Compound, Symmetry, System, Theory, Remark, Result, observed
2H-GaS, -, -, r2SCAN+rVV10, -, formation energy from the elements -0.8 eV/atom, "formation enthalpy -194.1 kJ/mol, or -1.006 eV/atom (298 K)"
BaMg5Ga2 (010) surface, Immm, -, r²SCAN, "on (010), next to Ba and Ga", H2 dissociation barrier starting from the gas-phase molecule at the r2SCAN level 0.481 eV; r2SCAN dissociative adsorption energy of H2 (adjacent fragments) -0.16 eV; energy of the H2 dissociation transition state with the r2SCAN functional 0.48 eV, -
SiSe, Pnma, -, HSE, -, computed minimum vertical gap between the valence and conduction bands 0.74 eV; computed electronic band gap Eg with SOC included 0.40 eV, -
Y6WO12, R-3, -, "G0W0@r2SCAN, before the exciton", -, computed G0W0 band gap without excitonic effects 5.20 eV, -
La2TeI2 (0001) surface, P-3m1, -, r2SCAN+rVV10, -, surface formation energy 0.1 J m-2, -
Ca2CuIn3, Cm, -, r²SCAN, -, computed energy gap 0.0 eV, -
RhGa15Bi8P8, C2, -, HSE, without spin-orbit coupling, computed energy gap 0.1 eV, -
ordered Mg0.25Cd0.75Te, P-4m2, -, r2SCAN+rVV10, -, surface energy weighted by Wulff facet area fractions 0.40 J m-2; area fraction of the dominant facet family in the Wulff shape 62 %; flatness of the crystal's equilibrium form 1.04; particle elongation (Gibbs–Wulff construction) 1; Wadell sphericity of the Wulff polyhedron 0.91; ΔEf (5 nm particle) -0.531 eV/atom, -
ZnBe2Se3, Cc, -, r2SCAN+rVV10, -, modulus of elasticity in shear 46 GPa; tensile modulus 114 GPa, -
CdV2O6, Pbcn, (010) surface, r2SCAN+rVV10, -, surface formation energy 0.7 J m-2, -
CsAg3Ta12O32, P222, -, HSE, -, computed electronic band gap Eg with SOC included 3.75 eV; density 9.72 g/cc; formation energy with respect to competing phases 55 meV per atom, -
AgMgGaTe3 (110) surface, P-4, against: water, "band alignment (HSE06, as a correction to r2SCAN+rVV10)", -, "HER driving force of conduction-band electrons at pH 7 from HSE06 -0.02 eV; E(O₂/H₂O) − EV (HSE06, pH 7) 0.37 eV; lower of the HER and OER driving forces at pH 7 for the most stable facet (HSE06) -0.02 eV", -
BiIn3Te2, I4/mmm, -, r2SCAN+rVV10, -, V/N 30 Å3/atom, -
Na2Cr2O7, P-1, -, r²SCAN, -, K0 24 GPa, -
Cs16PbHg7I8Br24 (010) surface, Cm, -, r²SCAN, perhaps lowered by a distortion, surface formation energy 0.2 J m-2, -
Sn2MoO6, P4_2/mnm, -, HSE, -, formation energy from the elements -1.7 eV/atom, -
RaSrAuSi3, Fmmm, -, r²SCAN, -, magnetic moment 0.0 Bohr magnetons per atom, -
PtS2 (0001) surface, P-3m1, -, r2SCAN+rVV10, -, surface formation energy 0.2 J m-2, -
InGaN2, Pmc21, -, DD-r2SCANH with spin-orbit coupling, -, computed energy gap 1.8 eV, "In0.5Ga0.5N (alloy, wurtzite, P63mc): band gap 1.75 eV (film, 295 K, optical absorption)"
TmAuAl2 (010) surface, Cmcm, -, r²SCAN, -, surface formation energy 1.3 J m-2, -
KAg2AsSe4, I-42m, -, r2SCAN+rVV10, -, formation energy from the elements -0.4 eV/atom, -
NiIn12V3O28, Imm2, -, r²SCAN, the magnetic order is undecided, largest local moment 0.35 Bohr magnetons; magnetization 0.02 T; energy gain of the FM state over the most stable alternative spin configuration 0.0 meV per magnetic atom, -
YCu6Ga6, Immm, -, r²SCAN, -, V/N 14 Å3/atom, -
Ag16InGa7B8Se32, I-4, -, HSE, -, magnetic moment 0.0 Bohr magnetons per atom, -
K2Sn(SO4)2, R-3m, -, HSE, -, computed energy gap 5.2 eV, -
Sc4SbTe3, P6_3/mmc, -, r²SCAN, -, surface energy weighted by Wulff facet area fractions 0.78 J m-2; area fraction of the dominant facet family in the Wulff shape 45 %; flatness of the crystal's equilibrium form 1; particle elongation (Gibbs–Wulff construction) 1.12; Wadell sphericity of the Wulff polyhedron 0.94; ΔEf (5 nm particle) -1.152 eV/atom, -
Hf27Zr26MoN54, P-1, -, GGA-PBEsol, -, magnetic moment 0.0 Bohr magnetons per atom, -
In7GaAs8S32, I-4, -, HSEsol, -, V/N 25 Å3/atom, -
Nb6Cr7, R-3m, -, GGA-PBEsol, -, modulus of elasticity in shear 59 GPa; tensile modulus 163 GPa, -
Li2Mn3I8, R-3m, -, HSE, -, computed minimum vertical gap between the valence and conduction bands 3.69 eV, -
Zr2TcIn, P4/mmm, -, r2SCAN+rVV10, -, modulus of elasticity in shear 63 GPa; tensile modulus 163 GPa, -
Hf4Zr2C5, C2/m, -, r²SCAN, -, V/N 14 Å3/atom, -